C4CdN4S4Zn (I-4, no. 82), -1.2% biaxial strain in the (001) plane by DFT-PBEsol -> a-axis length 10.90 angstrom, c-axis lattice parameter 4.786 angstrom, calculated density 2.397 g/cm3, average nearest-neighbour interatomic distance 1.459 angstrom, min. C–1NN distance 1.175 angstrom, first-shell C bond distance (max.) 1.175 angstrom; vs lab value: unstrained C4CdN4S4Zn (I-4): a = 11.135, c = 4.376 Å (X-ray diffraction)
ZrSnS2Se2, sheet by DFT-r2SCAN -> IP 6.5 eV
CrLuSn (Pnma, no. 62) by DFT-PBE -> a-axis length 7.339 angstrom, cell length b 4.380 angstrom, c-axis lattice parameter 8.350 angstrom
As2O8Zn3 (C2/c, no. 15), on the lattice of Zn3P2O8 by vdW-DF2 (remark: doubtful) -> orientationally averaged effective hole mass (harmonic average) 9.181 m_0
MgO2Zn (R-3m, no. 166) by DFT-PBE -> K0 157 GPa
CaO5PbTeTi2 (Amm2, no. 38) by SevenNet-l3i5 (machine-learned potential) (remark: without LO-TO splitting) -> top zone-centre optical mode 777 cm⁻¹
O4ScTa (Cmmm, no. 65) by r2SCAN0 -> calculated direct band gap 5.159 eV
C3Nb4Zr2 (P-3m1, no. 164) by PET-OMat-S (machine-learned potential) -> Voigt–Reuss–Hill shear modulus 63.30 GPa, modulus of elasticity (Hill average) 169.9 GPa, elastic tensor component C11 334.5 GPa, elastic tensor component C12 101.2 GPa, elastic tensor component C13 102.9 GPa, elastic tensor component C33 329.7 GPa
MgSe4Zn3 (R3m, no. 160) by SevenNet-0 (machine-learned potential) (remark: without LO-TO splitting) -> top zone-centre optical mode 280 cm⁻¹
As3Ga4P (Pc, no. 7) by DFT-PBEsol -> calculated E_gap 0.7 eV; vs lab value: As3Ga4P (alloy, F-43m): band gap 1.72 eV (film, photoluminescence)
Ge3SiO8 (P2/m) by HSE06@PBE -> calculated E_gap 4.2 eV
GeO4Pb3 (Cm, no. 8) by rVV10 -> calculated density 8.533 g/cm3, average nearest-neighbour interatomic distance 2.148 angstrom, a-axis length 5.155 angstrom, cell length b 4.984 angstrom, c-axis lattice parameter 11.49 angstrom, conventional-cell β 91.01 deg